First-principles data

With SevenNet-l3i5 (machine-learned potential), we obtain for zinc telluride (ZnTe) in P63mc, no. 186 (remark: without LO-TO splitting) a highest Γ-point phonon frequency of 177 cm^-1. Measurements on ZnTe (zinc blende, F-43m) find a highest zone-centre phonon of 177 cm⁻¹ (single crystal, 300 K, off-resonance Raman).
With PBEsol, we obtain for gallium arsenide (GaAs) in R-3m, no. 166 (remark: without LO-TO splitting) a highest Γ-point phonon frequency of 273 cm^-1. As measured, GaAs (F-43m) has a highest zone-centre phonon of 267.5 cm⁻¹ (zone-centre TO phonon).
With PBE+D3(BJ), we obtain for Al2TeSe in R3m, no. 160 (remark: without LO-TO splitting) a highest Γ-point phonon frequency of 448 cm^-1.
With LDA, we obtain for Ti3CN2 in P-3m1 (+1.5% biaxial strain in the (0001) plane) (remark: without LO-TO splitting) a highest Γ-point phonon frequency of 660 cm^-1.
Calculations on 1T-HfSe2 in P-3m1 (-3% biaxial strain in the (0001) plane, other dimensions held) with PET-MAD-S 1.6+D3(BJ) (machine-learned potential) (remark: without LO-TO splitting) yield a highest Γ-point phonon frequency of 245 cm^-1.
Calculations on 4H-silicon carbide (+2.4% uniaxial strain along [1-100], other dimensions held) with MACE-MPA-0 (machine-learned potential) (remark: without LO-TO splitting) yield a highest Γ-point phonon frequency of 864 cm^-1. As measured, unstrained SiC (3-layer polytype, F-43m) has a highest zone-centre phonon of 795 cm⁻¹ (Raman).
With MACE-MPA-0 (machine-learned potential), we obtain for Mg2AlTaO6 in Fm-3m, no. 225 (remark: without LO-TO splitting) a highest Γ-point phonon frequency of 929 cm^-1.
Calculations on trigonal selenium in P3221, no. 154 with r2SCAN+D3(BJ) (remark: without LO-TO splitting) yield a highest Γ-point phonon frequency of 232 cm^-1. Experiment gives Se (P3221) a highest zone-centre phonon of 236 cm⁻¹ (chain-structured selenium, powder, Raman spectroscopy).
With PBE, we obtain for BaCd2P2 in P-3m1, no. 164 (-2.4% biaxial strain in the (0001) plane, other dimensions held) (remark: without LO-TO splitting) a highest Γ-point phonon frequency of 256 cm^-1. In experiments on unstrained BaCd2P2 (P-3m1), the highest zone-centre phonon is 262 cm⁻¹ (powder, Raman).
With SevenNet-0 (machine-learned potential), we obtain for TaNiSi in F-43m, no. 216 (on the lattice of VNiSi) (remark: without LO-TO splitting) a highest Γ-point phonon frequency of 358 cm^-1.
With SevenNet-l3i5 (machine-learned potential), we obtain for chalcopyrite magnesium silicon nitride (remark: without LO-TO splitting) a highest Γ-point phonon frequency of 840 cm^-1. Experimentally, MgSiN2 (wurtzite-derived orthorhombic, Pna21) has a highest zone-centre phonon of 1026 cm⁻¹ (powder, Raman).
With PBEsol, we obtain for Li3Au in Fm-3m, no. 225 (remark: without LO-TO splitting) a highest Γ-point phonon frequency of 376 cm^-1.